First-principles data

formula, symmetry, case, theory, result, measured
Zr2IBr2Cl3, Amm2, -, r²SCAN+rVV10, density 3.83 g/cm³; energy above competing phases 16 meV/atom; cohesive energy 4.27 eV/atom, -
LaNiSi2, Cmcm, -, r2SCAN meta-GGA, computed band gap 0.0 eV, -
CaMg2N2, P-3m1, start: r²SCAN, G0W0@r²SCAN, least direct gap by G0W0 from r2SCAN 3.82 eV; excess of the least direct gap over the band gap by G0W0 from r2SCAN 0.00 eV, "band gap 3.25 eV (powder, optical reflectance)"
NbNi2Si2, I4/mmm, -, r²SCAN+rVV10, energy of formation -0.6 eV/atom, -
vaterite lutetium borate, C2/c, -, G0W0 with the Bethe-Salpeter equation (from r²SCAN), energy of the lowest direct exciton by G0W0 and the Bethe-Salpeter equation 7.48 eV; computed binding energy of the exciton that the optical gap counts 0.86 eV, -
Ba2HfSnO6, Fm-3m, -, HSE06 hybrid DFT, computed least direct gap 5.83 eV, -
CaNb3O6, Immm, -, DFT (PBEsol), density 5.76 g/cm³; states at Fermi level 0.42 per eV per atom, -
BaNi3O4, C2/c, -, r²SCAN+U, density 6.19 g/cm³; energy above competing phases 192 meV/atom, -